{"formula": "ordered Rb0.5K0.5CaSb", "sg": "P4mm", "xc": "HSE06", "V/N [Å³/atom]": 40.4}
{"formula": "SnGeSi5C", "sg": "I-4", "xc": "PBEsol", "V/N [Å³/atom]": 18.5}
{"formula": "Sr3Au2Sn2", "sg": "C2/m", "xc": "PET-OMat-S (machine-learned potential)", "V/N [Å³/atom]": 31.5}
{"formula": "Co2Ni2Cu3", "sg": "Cm", "xc": "PBEsol", "V/N [Å³/atom]": 10.8}
{"formula": "BaAgInP2", "sg": "C2/m", "xc": "r²SCAN+D4", "V/N [Å³/atom]": 26.3}
{"formula": "CsRb2Ag3Sb2", "sg": "R-3m", "xc": "PBEsol+D3", "V/N [Å³/atom]": 32.1}
{"formula": "Th4CuAg3As4O4", "sg": "I-42m", "xc": "PBEsol", "V/N [Å³/atom]": 17.3}
{"formula": "Ti6CuAlGa", "sg": "P-6", "xc": "HSE06", "V/N [Å³/atom]": 16.1}
{"formula": "PdAuAg", "sg": "C2", "xc": "EAM (force field)", "V/N [Å³/atom]": 16.1}
{"formula": "MoSi2-type Ti2Pd", "lab value": "volume 16.00 Å³/atom (diffraction)", "xc": "MACE-MPA-0 (machine-learned potential)", "V/N [Å³/atom]": 16.0}
{"formula": "TiMnSb", "sg": "P4/nmm", "xc": "r2SCAN", "V/N [Å³/atom]": 17.2}
{"formula": "orthorhombic BaCu2Se2", "lab value": "volume 21.78 Å³/atom (diffraction)", "xc": "r2SCAN", "V/N [Å³/atom]": 21.7}
{"formula": "MgHfPd2", "sg": "Cmmm", "xc": "MACE-MPA-0 (machine-learned potential)", "V/N [Å³/atom]": 17.5}
{"formula": "Ba2CaPbSe4", "sg": "P2/m", "xc": "PBEsol", "V/N [Å³/atom]": 30.9}
{"formula": "ordered In0.4Al0.6N", "sg": "C2", "xc": "PET-OMat-S (machine-learned potential)", "V/N [Å³/atom]": 12.5}
{"formula": "MoPt2Ge3", "sg": "Pmc2_1", "xc": "PBEsol", "V/N [Å³/atom]": 15.7}